{"compound": "monoclinic ordered In2Al0.5Ga1.5NAs3", "space_group": "Cm, #8", "method": "PET-OMat-S (machine-learned potential)", "formation enthalpy [eV/atom]": -0.19}
{"compound": "Al5PAsSb3", "space_group": "Imm2", "method": "SG4", "remark": "doubtful: it includes the strain energy of another functional's geometry", "formation enthalpy [eV/atom]": -0.15}
{"compound": "orthorhombic Cu12GaGe3", "space_group": "Fmm2, #42", "method": "PET-OMAD-S (machine-learned potential)", "formation enthalpy [eV/atom]": -0.06}
{"compound": "triclinic TlHgInBr5Cl", "space_group": "P1, #1", "method": "LAK", "remark": "doubtful: it includes the strain energy of another functional's geometry", "formation enthalpy [eV/atom]": -1.05}
{"compound": "orthorhombic Mg2NbAs3", "space_group": "Cmc2_1, #36", "method": "DFT-PBEsol", "formation enthalpy [eV/atom]": -0.30}
{"compound": "orthorhombic Mg3Y2CuAu", "space_group": "Amm2, #38", "method": "PET-OMat-S (machine-learned potential)", "formation enthalpy [eV/atom]": -0.34}
{"compound": "tetragonal TaTi6Nb5Al12", "space_group": "I4mm, #107", "method": "DFT-r2SCAN", "formation enthalpy [eV/atom]": -0.40}
{"compound": "monoclinic Co5Ni2", "space_group": "C2/m, #12", "method": "r2SCAN+rVV10", "remark": "doubtful: it includes the strain energy of another functional's geometry", "formation enthalpy [eV/atom]": -0.02}
{"compound": "monoclinic ordered InAs0.4Sb0.6", "space_group": "Cm, #8", "method": "DFT (LDA)", "remark": "doubtful: it includes the strain energy of another functional's geometry", "formation enthalpy [eV/atom]": -0.11}
{"compound": "RuCo2PtAl4", "space_group": "R-3m", "method": "DFT-r2SCAN", "formation enthalpy [eV/atom]": -0.73}
{"compound": "monoclinic RbCdSbBr2Cl4", "space_group": "C2, #5", "method": "optPBE-vdW", "formation enthalpy [eV/atom]": -1.35}
{"compound": "monoclinic NaLiMgZrSe4", "space_group": "P2/m, #10", "method": "DFT-PBEsol", "formation enthalpy [eV/atom]": -1.28}
{"compound": "trigonal TeAsCl", "space_group": "P3m1, #156", "method": "PET-MAD-S 1.6+D3(BJ) (machine-learned potential)", "formation enthalpy [eV/atom]": -0.40}
{"compound": "orthorhombic Fe6CrMo2Mn3", "space_group": "Immm, #71", "method": "GAM", "remark": "doubtful: it includes the strain energy of another functional's geometry", "formation enthalpy [eV/atom]": 0.30}
{"compound": "tetragonal Ti4AuZn", "space_group": "P4/mmm, #123", "method": "DFT-HSE06", "remark": "doubtful: it includes the strain energy of another functional's geometry", "formation enthalpy [eV/atom]": -0.27}
{"compound": "CuAl2-type In2Cu", "method": "DFT-r2SCAN", "formation enthalpy [eV/atom]": -0.02}
{"compound": "hexagonal perovskite Ba5Nb4O15", "method": "DFT-r2SCAN", "formation enthalpy [eV/atom]": -3.27}
{"compound": "orthorhombic YbPd4Pt", "space_group": "Cmmm, #65", "method": "LAK", "remark": "doubtful: it includes the strain energy of another functional's geometry", "formation enthalpy [eV/atom]": -0.46}
{"compound": "tetragonal ordered Zr0.5Ti0.5O2", "space_group": "P-42_1m, #113", "method": "DFT-PBEsol", "formation enthalpy [eV/atom]": -3.28, "observed": "ZrTiO4 (alloy, Pbcn): formation enthalpy -2024 kJ/mol (298 K, oxide-melt solution calorimetry)"}
{"compound": "B3PN2", "space_group": "Cmcm", "method": "vdW-DF", "remark": "doubtful: it includes the strain energy of another functional's geometry", "formation enthalpy [eV/atom]": -0.73}
{"compound": "tetragonal ordered Zn0.25Cd0.5Hg0.25Te", "space_group": "P-42m, #111", "method": "DFT-PBEsol", "formation enthalpy [eV/atom]": -0.33}
{"compound": "orthorhombic ordered Zr2ZnIn0.25Ga0.75", "space_group": "Immm, #71", "method": "DFT-PBEsol", "formation enthalpy [eV/atom]": -0.41}
{"compound": "Hf3CuGa3", "space_group": "C2/m", "method": "SCAN+rVV10", "remark": "doubtful: it includes the strain energy of another functional's geometry", "formation enthalpy [eV/atom]": -0.56}
{"compound": "hexagonal Mg3PtAl3Ge2", "space_group": "P-62m, #189", "method": "DFT-PBEsol", "formation enthalpy [eV/atom]": -0.47}